Compound & Symmetry & experiment & Method & Result \\
\hline
rhombohedral Mn5 Ni2 O12 & R-3 & - & DFT (PBE) & largest atomic moment 2.25 μB; magnetisation 0.33 T; lead of parallel spins over the best other order -131 meV per magnetic atom \\
tetragonal Li1 Mo2 O4 & P4$_{1}$22 & - & r2SCAN+U & largest atomic moment 1.69 μB; magnetisation 0.00 T; lead of parallel spins over the best other order -100 meV per magnetic atom \\
orthorhombic Ir1 Pt1 Sr1 & Imma & - & r2SCAN meta-GGA & largest atomic moment 0.14 μB; magnetisation 0.03 T; size of the spin polarisation at Fermi level 1 %; lead of parallel spins over the best other order 2 meV per magnetic atom \\
Y2MnCo2 & Immm & - & r2SCAN meta-GGA & largest atomic moment 3.65 μB; magnetisation 0.00 T; size of the spin polarisation at Fermi level 0.0 %; lead of parallel spins over the best other order -23 meV per magnetic atom \\
LiMnSi2O6 & C2/c & - & r2SCAN+U+rVV10 & largest atomic moment 3.33 μB; magnetisation 0.00 T; lead of parallel spins over the best other order -2 meV per magnetic atom \\
cubic Ac1 Fe2 K1 O6 & Fm-3m & - & r2SCAN+U & largest atomic moment 3.52 μB; magnetisation 0.80 T; size of the spin polarisation at Fermi level 63 %; lead of parallel spins over the best other order 29 meV per magnetic atom \\
tetragonal Fe1 Hf1 O6 Ta1 & P4$_{2}$nm & - & DFT (PBE) & largest atomic moment 3.82 μB; magnetisation 0.00 T; lead of parallel spins over the best other order -8 meV per magnetic atom \\
orthorhombic Co1 Fe1 P1 & Pnma & - & r2SCAN meta-GGA & largest atomic moment 2.16 μB; magnetisation 0.78 T; size of the spin polarisation at Fermi level 42 %; lead of parallel spins over the best other order 33 meV per magnetic atom \\
rhombohedral Co1 Ni1 O3 & R3 & - & r2SCAN+rVV10 & largest atomic moment 1.30 μB; magnetisation 0.27 T; lead of parallel spins over the best other order 18 meV per magnetic atom \\
tetragonal Co1 O2 Rb1 & P4/nmm & - & r2SCAN+U & largest atomic moment 2.68 μB; magnetisation 0.00 T \\
MnCl2 & P42/mnm & - & r2SCAN+U & largest atomic moment 4.49 μB; magnetisation 0.00 T; lead of parallel spins over the best other order -29 meV per magnetic atom \\
tetragonal As2 Mn2 Sr1 & I4/mmm & As2 Mn2 Sr1 (trigonal CaAl2Si2-type, P-3m1): ordered moment = 3.6 μB (for Mn, neutron diffraction) & r2SCAN+rVV10 & largest atomic moment 3.85 μB; magnetisation 0.00 T; lead of parallel spins over the best other order -444 meV per magnetic atom \\
monoclinic Co1 Cu1 F6 & C2/m & - & r2SCAN+U & largest atomic moment 3.07 μB \\
NbP2O7 & P21 & - & r2SCAN meta-GGA & largest atomic moment 0.49 μB; magnetisation 0.08 T; lead of parallel spins over the best other order 0.2 meV per magnetic atom \\
cubic Fe4 Lu1 Ta1 & F-43m & - & r2SCAN meta-GGA & largest atomic moment 2.48 μB; magnetisation 1.00 T; size of the spin polarisation at Fermi level 0.0 % \\
Li3MnH5 & P4/mbm & - & r2SCAN meta-GGA & largest atomic moment 1.90 μB; magnetisation 0.00 T; size of the spin polarisation at Fermi level 0.0 %; lead of parallel spins over the best other order -1 meV per magnetic atom \\